Calculated properties

According to r²SCAN, Mn2Fe3Ge (I41/amd, No. 141) has a largest site-resolved magnetic moment of 3.33 μB, a magnetic polarization J of 2.21 T, an absolute spin polarisation at the Fermi level of 12 % and a magnetic energy difference ΔE = E_other − E_FM (lowest-energy other order) of 58 meV per magnetic atom.
According to r²SCAN+U, low-temperature V3O5 has a largest site-resolved magnetic moment of 1.53 μB, a magnetic polarization J of 0.71 T and a magnetic energy difference ΔE = E_other − E_FM (lowest-energy other order) of 9 meV per magnetic atom. Measurements on it find an ordered moment of 0.67 μB (for V, 1.5 K, neutron powder diffraction).
At the r²SCAN level, Fe31Pd32P (I4/mmm, No. 139) shows a largest site-resolved magnetic moment of 3.32 μB, a magnetic polarization J of 1.45 T, an absolute spin polarisation at the Fermi level of 54 % and a magnetic energy difference ΔE = E_other − E_FM (lowest-energy other order) of 25 meV per magnetic atom.
According to r²SCAN+U+rVV10, AgFe2Cl6 (C2, No. 5) (remark: the magnetic order is undecided) has a largest site-resolved magnetic moment of 3.84 μB, a magnetic polarization J of 0.05 T and a magnetic energy difference ΔE = E_other − E_FM (lowest-energy other order) of -18 meV per magnetic atom.
At the r²SCAN+U level, Ba24Mn7GeO40 (I-4m2) shows a largest site-resolved magnetic moment of 2.36 μB, a magnetic polarization J of 0.03 T and a magnetic energy difference ΔE = E_other − E_FM (lowest-energy other order) of -3 meV per magnetic atom.
At the r²SCAN level, L10 MnGa shows a largest site-resolved magnetic moment of 3.44 μB, a magnetic polarization J of 0.00 T, an absolute spin polarisation at the Fermi level of 0.00 % and a magnetic energy difference ΔE = E_other − E_FM (lowest-energy other order) of -72.6 meV per magnetic atom. When MnGa (L1_0, P4/mmm) is measured, the saturation magnetisation is 0.78 T.
According to r²SCAN+U+rVV10, Ca2TiWO6 (P21/c, No. 14) has a largest site-resolved magnetic moment of 0.84 μB, a magnetic polarization J of 0.00 T and a magnetic energy difference ΔE = E_other − E_FM (lowest-energy other order) of -15 meV per magnetic atom.
At the r²SCAN level, CuMoO4-III (P-1, No. 2) shows a largest site-resolved magnetic moment of 0.65 μB, a magnetic polarization J of 0.00 T and a magnetic energy difference ΔE = E_other − E_FM (lowest-energy other order) of -22 meV per magnetic atom.